[HSE06] α-SeSn: calculated bandgap energy = 0.36 eV [measured: band gap = 0.83 eV (orthorhombic Pnma layered, 295 K, near-infrared absorption spectroscopy)]
[HSE06] Ca2PCl (space group R-3m): calculated bandgap energy = 2.22 eV